crystal	symmetry	system	functional	remark	result	observed
brownmillerite Sr2In2O5	-	-1.5% uniaxial strain parallel to [010]	DFT-r2SCAN	-	average volume per atom 16 A^3/atom	unstrained Sr2In2O5 (Ima2): volume 15.46 Å³/atom (diffraction)
SrZnIn	C2/m	-	DFT (LDA)	doubtful: it includes the strain energy of another functional's geometry	formation enthalpy -0.4 eV per atom	-
Zr6CSb	R-3	-	HISS	-	elastic tensor component C33 221.6 GPa; elastic tensor component C44 64.95 GPa; Hill-averaged Poisson ratio 0.270; polycrystalline longitudinal sound velocity 5.589 km/s; isotropic aggregate VS 3.138 km/s; Debye temperature from elastic wave velocities 377.8 K	-
CoNi6Cu5	Immm	-	SevenNet-l3i5 (machine-learned potential)	-	formation enthalpy 0.0 eV per atom	-
UPdSb	P63/mmc	-	DFT-PBEsol	doubtful: this method may have relaxed the cell to another structure than the given one	frequency of the lowest Γ-point optical mode (negative values denote imaginary frequencies) 51.42 cm-1	-
Sn2Hg2SeTe3	Cmmm	-	DFT-r2SCAN	-	near-Fermi-level density of states (DOS, window half-width ≈ 0.2 eV) 0.313 states/eV per atom	-
MgZnW2O8	P2	-	DFT (LDA)	-	formation enthalpy -2.7 eV per atom	-
SrAu5Zn	I-4m2	-	DFT-HSE06	-	calculated bandgap energy 0.0 eV	-
Cd3BeSe4	R3m	-	DFT-HSE06	-	calculated bandgap energy 1.8 eV	-
TaPd6Al	P4/mmm	-	DFT-PBEsol	-	frequency of the lowest Γ-point optical mode (negative values denote imaginary frequencies) 108.6 cm-1	-
Sc6MgZnN2	R32	-	MS-PBEl	doubtful: the average over energy may be far from the value at the Fermi level itself, and can even change the other way	near-Fermi-level density of states (DOS, window half-width ≈ 0.2 eV) 0.684 states/eV per atom	-
Hf4Si2CP	P-3m1	-	DFT (LDA)	-	calculated bandgap energy 0.0 eV	-
Nb2WMo4	Fmm2	+2.4% uniaxial strain parallel to [010]	DFT-r2SCAN	-	a-axis lattice constant 3.179 Å; b 4.632 Å; unit-cell edge length c 31.22 Å; ρ 10.89 g/cm³; avg. NN distance rNN 2.722 Å; d_min(W–first shell) 2.698 Å	-
Nb5MnRh4	P4/mmm	-	PET-OMat-S (machine-learned potential)	without LO-TO splitting	highest optical phonon frequency at Γ 221 cm-1	-
NaGeBiTe3	P3m1	+2% uniaxial strain parallel to [0001]	DFT-r2SCAN	-	conduction-band effective mass 0.19 m_e	-
Hg2GeSiAs4	P1	-	DFT-PBEsol	-	ρ 6.669 g/cm³; avg. NN distance rNN 2.438 Å; a-axis lattice constant 7.146 Å; b 7.161 Å; unit-cell edge length c 8.279 Å	-
CdHg3BeSe5	Imm2	-	DFT-r2SCAN	-	average volume per atom 27 A^3/atom	-
Rb2NaCoH6	P-3m1	-	SevenNet-0 (machine-learned potential)	-	average volume per atom 16 A^3/atom	-
SrCaCu4O4	I-4m2	+6.75% [100]/[001] shear strain	DFT-HSE06	doubtful: the cells may differ in a second way, such as a distortion that only some of them made, so their differences needn't come from the stated change	d_min(Ca–first shell) 2.287 Å; distance from Ca to its farthest first-shell neighbor 2.308 Å	-
NbPt3S8	P-3m1	+3.6% equibiaxial strain in (0001), other strain components zero	HSE06+D3(BJ)	-	calculated bandgap energy 0.0 eV	-
Zr2NbFe2	Immm	-	DFT-HSE06	-	formation enthalpy 0.4 eV per atom	-
BaSrLi2P2	P-3m1	-	MACE-MPA-0 (machine-learned potential)	-	bulk modulus B0 46 GPa	-
Ru2Co2Al7	C2/m	-	MACE-MPA-0 (machine-learned potential)	doubtful: it relaxed to a cell whose proportions differ from the given one's by over 8%	formation enthalpy -0.5 eV per atom	-
FeMn3Pt3	P1	-	DFT-PBEsol	-	near-Fermi-level density of states (DOS, window half-width ≈ 0.4 eV) 1.005 states/eV per atom; maximum local spin moment 3.326 μ_B	-
Xe	Fm-3m	-	DFT (LDA)	-	Voigt–Reuss–Hill shear modulus 3.17 GPa; polycrystalline Young's modulus (Hill) 8.13 GPa; elastic tensor component C11 8.82 GPa; elastic tensor component C12 4.94 GPa; elastic tensor component C44 4.41 GPa	-
Ta2Fe3Al	P4/mmm	-	DFT-r2SCAN	-	magnetic moment 0.2 μB per atom	-
Pt2Si3	P63/mmc	-	DFT-r2SCAN	-	formation enthalpy -0.5 eV per atom	-
C10H4Cl2N4S4	P21/c	-	HSE06+D3	doubtful	conduction-band effective mass 0.90 m_e	-
AgZrPd2	P63/mmc	-	DFT-r2SCAN	-	ρ 9.549 g/cm³; avg. NN distance rNN 2.717 Å; a-axis lattice constant 4.446 Å; unit-cell edge length c 8.370 Å; average distance from the Ag site to its 6 nearest neighbors 2.674 Å	-
LiO2Cl	P42/ncm	-	rev-vdW-DF2	-	Voigt–Reuss–Hill shear modulus 7.71 GPa; polycrystalline Young's modulus (Hill) 20.68 GPa; elastic tensor component C11 32.67 GPa; elastic tensor component C12 20.88 GPa; elastic tensor component C13 16.86 GPa	-
Hf5Bi4	I4/m	+1.6% biaxial strain in the (001) plane	r²SCAN+rVV10	-	near-Fermi-level density of states (DOS, window half-width ≈ 0.2 eV) 0.842 states/eV per atom	-
Cu3AgCd2Si2O4Te4	C2	-	r²SCAN+D4	-	calculated minimum direct band gap 0.997 eV	-